* Fe1 Mn3 Te4 [P-3m1], (10-10) slab, thickness t = 7.1 Å: GGA-PBEsol magnetic moment per atom 1.59 μB/atom
* Ir1 Ru1 [P-3m1], (10-10) slab, thickness t = 4.7 Å: GGA-PBE electronic DOS in a window of about ±0.2 eV centered on the Fermi energy 1.056 states/eV per atom
* KO3Cl phase II [R3m]: GGA-PBEsol average high-frequency dielectric constant 2.451, static refractive index n(0) averaged over directions 1.565, refractive index difference n_e − n_o -0.122 [measured: KO3Cl (P21/m): size of the birefringence 0.115 (at 589 nm); KO3Cl (monoclinic, P21/m): refractive index 1.409 (at 589 nm, lower of two listed indices)]
* Bi1 S1 Sc3 Se2 Te3, neutral scandium vacancy (next to 3 Se and 3 Te) in a sheet, 20-atom supercell, elemental reference states: LDA (remark: doubtful: it includes the strain energy of another functional's geometry) formation energy E_f 4.47 eV
* Sb2 Se2 Te1 [Cm]: HSE06@PBE (remark: doubtful: the step to a band edge, which was taken from another method's bands, may not hold here) calculated energy gap 0.26 eV
* tetragonal tin monoxide, sheet, 2 monolayers: GGA-PBEsol calculated energy gap 0.97 eV [measured: SnO (P4/nmm): optical gap 4.2 eV (nanostructure, 1 layer, electron energy-loss onset)]
* Nb1 S6 Se2 Sn3 [P-3m1], bromine substituting for selenium, substituted fraction x = 1/6: PBE+D3(BJ) ΔE_sub -0.48 eV
* As1 Ga3 Sb2 [Pm], titanium substituting for gallium (site 3 of 6), substituted fraction x = 1/12: GGA-PBEsol unit-cell parameter a 7.331 Å, cell length b 4.237 Å, c-axis lattice parameter 10.38 Å, ⟨d⟩ from the doped site to its 4 NNs 2.650 Å, per-atom volume change ΔV/V_0 0.758 %
* As2Se3, sheet: GGA-PBE IP 5.16 eV
* Hg2 Se1 Te2 Zn1 [Imm2], (100) slab, thickness t = 6.6 Å: HSEsol calculated energy gap 1.47 eV
* S2 Se2 Sn1 Ta1 [Pm], sheet, 2 monolayers: GGA-PBEsol E_vac − E_F 5.61 eV
* S4 Sn3 Te2 [P3m1]: GGA-PBE electronic DOS in a window of about ±0.4 eV centered on the Fermi energy 0.328 states/eV per atom
* Cl4 La1 Rb1 [R-3m]: LDA calculated energy gap 3.95 eV
* Ag6 Al1 In5 O12 [P-31m]: GGA-PBEsol volume 14.0 A^3/atom
* Al2 S1 Se1 [P6_3mc], sheet, 3 monolayers: PBE+D3(BJ) (remark: doubtful) electron affinity 4.22 eV
* Li3Sb (lithium antimonide) [P6_3/mmc], magnesium substituting for lithium (9-fold site), x_Mg = 1.85%: HSEsol (remark: doubtful) total spin magnetic moment of the cell 1 μB
* Mg1 O2 Zn1 [Pmn2_1], (100) slab, thickness t = 4.9 Å: GGA-PBE IP 5.70 eV
* Ba1 F4 Sr1 [R-3m], neutral antisite strontium on the barium sublattice, 24-atom supercell, elemental reference states: SevenNet-l3i5+D3(BJ) (machine-learned potential) formation energy E_f -0.15 eV
* Se4 Sn1 Zr1 [P2/m], indium substituting for tin, (100) biaxial strain ε = -3% ({0001} in hexagonal indices), substitution fraction 1/4: PBE+D3(BJ) unit-cell parameter a 6.104 Å, cell length b 3.657 Å, c-axis lattice parameter 6.509 Å, ⟨d⟩ from the doped site to its 6 NNs 2.752 Å, per-atom volume change ΔV/V_0 -0.494 %
* Pb2 Se1 Te1 [Pmc2_1], (110) slab, thickness t = 12.7 Å: GGA-PBE electron affinity 3.81 eV
* Ga4 S1 Se3 [P3m1], cadmium substituting for gallium (site 4 of 4), substituted fraction x = 1/16: PBE+D3(BJ) unit-cell parameter a 3.770 Å, c-axis lattice parameter 15.51 Å, ⟨d⟩ from the doped site to its 4 NNs 2.581 Å, per-atom volume change ΔV/V_0 -0.081 %
* Cd1 Mg1 O4 Zn2 [P3m1], neutral antisite magnesium on the zinc sublattice (site 2 of 2), 32 atoms per supercell: HSE06@PBE calculated widest DOS gap near the Fermi level E_F 2.021 eV, calculated HOMO-LUMO energy gap ΔE_HL 2.021 eV
* Cd3 Hg1 Te4 [P-43m]: PET-OMAD-S (machine-learned potential) volume 34.4 A^3/atom
* Sr2N (strontium subnitride) [R-3m], (11-20) slab, thickness t = 5.7 Å: LDA E_vac − E_F 2.48 eV